Calculated properties

When Sc$_{3}$InGa$_{2}$N$_{6}$ (C2/m) is calculated with DFT (PBE), the V/N is 11 A^3/atom. We ran MACE-MPA-0 (machine-learned potential) on KLi4NbO5 (P-1) and found that its V/N is 12 A^3/atom. We ran DFT (PBEsol) on zinc-blende GaP (F-43m) and found that its V/N is 21 A^3/atom. As measured, GaP (F-43m) has a volume of 20.24 Å³/atom (diffraction). When Ni3Cl5Br (Cm) is calculated with rev-vdW-DF2, the V/N is 20 A^3/atom.